Within PBE+D3, BaSrF2Cl2 (Imma, No. 74) is found to have a mean atomic volume of 22 Å³/atom.

Ge2Sb2S5 (Cm, No. 8) was studied in r²SCAN, where its mean atomic volume equals 24 Å³/atom.

Within SevenNet-l3i5+D3(BJ) (machine-learned potential), Bi4SeS5 (Pm, No. 6) is found to have a mean atomic volume of 26 Å³/atom.

Within PET-MAD-S 1.6 (machine-learned potential), ScIn3N4 (Pm-3m, No. 221) is found to have a mean atomic volume of 12 Å³/atom.

Ti3ZrCrN5 (Cm) was studied in PBEsol, where its mean atomic volume equals 10 Å³/atom.

Li2VCoP2 (P-4m2, No. 115) was studied in PBE, where its mean atomic volume equals 14 Å³/atom.

Within PET-OMat-S (machine-learned potential), PtLiAgH2 (C2/c, No. 15) is found to have a mean atomic volume of 11 Å³/atom.

Measurements on LiGeTaO5 (C2/c) find a volume of 12.53 Å³/atom (293 K, diffraction). Within MACE-MPA-0 (machine-learned potential), LiGeTaO5 (C2/c, No. 15) is found to have a mean atomic volume of 13 Å³/atom.

Within PBE, In2AlP2As (P3m1) is found to have a mean atomic volume of 25 Å³/atom.

Within MACE-MPA-0+D3(BJ) (machine-learned potential), Pb3ZrHfTiO9 (Pm, No. 6) is found to have a mean atomic volume of 14 Å³/atom.

Within MACE-MPA-0 (machine-learned potential), In4PAs2Sb (Pmm2, No. 25) is found to have a mean atomic volume of 30 Å³/atom.

Within PBE, SnGe2 (Imm2) is found to have a mean atomic volume of 28 Å³/atom.

TaTiGeSi3 (C2, No. 5) was studied in r²SCAN, where its mean atomic volume equals 15 Å³/atom.

Zn2Cd3S3Se2 (Cm, No. 8) was studied in PBE, where its mean atomic volume equals 25 Å³/atom.

LiGeNO (Pca2_1, No. 29) was studied in PBEsol, where its mean atomic volume equals 11 Å³/atom.

MoPt (Pmma, No. 51) was studied in MEAM (force field), where its mean atomic volume equals 15 Å³/atom.

Within WC, Ba2TiVO6 (P4/mmm, No. 123) is found to have a mean atomic volume of 12 Å³/atom.

Within PBEsol, Ge3Sn (P2_1/m, No. 11) is found to have a mean atomic volume of 26 Å³/atom.

In the lab, TaC (Fm-3m) shows a volume of 11.04 Å³/atom (diffraction). WC-type TaC (P-6m2) was studied in PBEsol, where its mean atomic volume equals 11 Å³/atom.

AlCo (P4/mmm) was studied in optB88-vdW, where its mean atomic volume equals 12 Å³/atom.

Al3P2As (Pmn2_1, No. 31) was studied in PET-OMAD-S (machine-learned potential), where its mean atomic volume equals 21 Å³/atom.

Measurements on TiSi2 (Fddd) find a volume of 14.14 Å³/atom (diffraction). Within PBE, TiSi2 (Immm, No. 71) is found to have a mean atomic volume of 14 Å³/atom.

Within PBE, Ag5W3 (Im-3m, No. 229) is found to have a mean atomic volume of 17 Å³/atom.

Sn3Ge6Se4S2Te3 (Cm) was studied in PBE, where its mean atomic volume equals 26 Å³/atom.